Computed values

| Compound | Space group | Case | observed | Theory | Remark | Result |
|---|---|---|---|---|---|---|
| ScTiCo4 | F-43m | - | - | DFT-PBEsol | - | bulk modulus 204 GPa |
| MgAl2GeN4 | I-42m | - | - | DFT (LDA) | - | electron effective mass m* 0.34 m₀ |
| SnCdSeTe | Pmc2_1 | - | - | r²SCAN+rVV10 | - | bulk modulus 35 GPa |
| BaGe2Te3 | P-3m1 | - | - | DFT-PBEsol | - | electron effective mass m* 0.17 m₀ |
| TaV3Nb2Ru2 | Fmmm | - | - | DFT-PBEsol | - | theoretical bandgap energy 0.0 eV |
| CaZn4Se4Te | Imm2 | +1.5% shear strain between [100] and [010] | - | TM | - | theoretical smallest direct gap 1.233 eV |
| Na2NiZnO4 | P2/m | - | - | PET-MAD-S 1.6 (machine-learned potential) | - | Voigt–Reuss–Hill shear modulus 68.66 GPa; Hill-averaged Young's modulus 174.2 GPa; Poisson's ratio (Hill) 0.269; longitudinal acoustic velocity (polycrystalline average) 6.684 km s⁻¹; polycrystalline transverse sound velocity 3.760 km s⁻¹; θ_D from elastic constants 578.1 K |
| tungstenite (WS2) | P6_3/mmc | -1% biaxial strain in the (0001) plane | unstrained WS2 (P63/mmc): thermal conductivity 53 W/(m K) (bilayer), thermal conductivity 124 W/(m K) (in the basal plane, 295 K), thermal conductivity 1.7 W/(m K) (along c, 295 K) | PET-OMAD-S+D3(BJ) (machine-learned potential) | - | average lattice thermal conductivity at 300 K 131.3 W/mK; κ_L (⊥ c, 300 K) 193.1 W/mK; c-axis phonon thermal conductivity κ_ph at T = 300 K 7.545 W/mK; lattice thermal conductivity (κ_xx + κ_yy + κ_zz)/3 at 300 K with one isotope per element 171.9 W/mK |
| AlBP2 | R3m | +2% uniaxial strain along [0001] | - | DFT-PBEsol | - | softest optical mode frequency at q = 0 (negative if unstable) 135.1 1/cm; average lattice thermal conductivity at 300 K 61.92 W/mK; κ_L (⊥ c, 300 K) 63.11 W/mK; c-axis phonon thermal conductivity κ_ph at T = 300 K 59.53 W/mK; lattice thermal conductivity (κ_xx + κ_yy + κ_zz)/3 at 300 K with one isotope per element 62.90 W/mK |
| CuBC4N4 | P-43m | -1.5% uniaxial strain along [001] | - | r²SCAN+D4 | - | ε_s 3 |
| CaCu2Al | P6_3/mmc | - | - | PET-OMat-S (machine-learned potential) | without LO-TO splitting | highest-frequency Γ mode without LO–TO splitting 327 1/cm |
| wurtsalt ZnZrN2 | - | +3% biaxial strain in the (0001) plane, other dimensions held | - | DFT-r2SCAN | - | strain energy E_s 32.02 meV per atom; mean in-plane stress (negative in compression) 13.14 GPa |
| Rb2AuBr | Fm-3m | on the lattice of Cs2AuBr | - | HSEsol | - | theoretical smallest direct gap 3.567 eV |
| Hf2TiSe6 | P-3m1 | on the lattice of Hf2TiS6 | - | rVV10 | - | density of states within about 0.2 eV of the Fermi energy 0.210 states/eV per atom |
| Ti2Pt2NiCuAl2 | P-4m2 | - | - | SG4 | - | volume 14 A^3/atom |
| Hf2Te2Se5S3 | P1 | - | - | r²SCAN+D3(BJ) | - | mean S–neighbor distance (3 nearest neighbors) 2.608 Å |
| Ba2NaIn | Fm-3m | - | - | SCAN+rVV10 | - | density of states within about 0.2 eV of the Fermi energy 0.970 states/eV per atom; ⟨v_F⟩ 2.605 10⁵ m/s |
| Zr2Mo3Ir | R-3m | +4.5% shear strain between [11-20] and [1-100] | - | optB88-vdW | - | density of states within about 0.2 eV of the Fermi energy 0.802 states/eV per atom; strain energy E_s 6.882 meV per atom; shear stress τ 2.649 GPa |
| Cu3As | Pm-3m | - | - | M11 | - | theoretical bandgap energy 5.8 eV |
| Li2O | Fm-3m | +4.5% uniaxial strain along [001] | - | DFT-HSE06 | - | theoretical smallest direct gap 6.832 eV; strain energy E_s 10.52 meV per atom; uniaxial normal stress (compression negative) 9.352 GPa |
| Pd2CuIn | P4/mmm | - | - | vdW-DF3-opt2 | - | volume 15 A^3/atom |
| beta-MoB2 | - | at 10 GPa | - | PET-MAD-S 1.6 (machine-learned potential) | without LO-TO splitting | highest-frequency Γ mode without LO–TO splitting 943 1/cm |
| Rb2HfBr6 | Fm-3m | on the lattice of Rb2HfCl6 | - | DD-r²SCANH | - | theoretical smallest direct gap 5.272 eV |
| LiYNiSi | F-43m | - | - | DFT (LDA) | - | bulk modulus 113 GPa |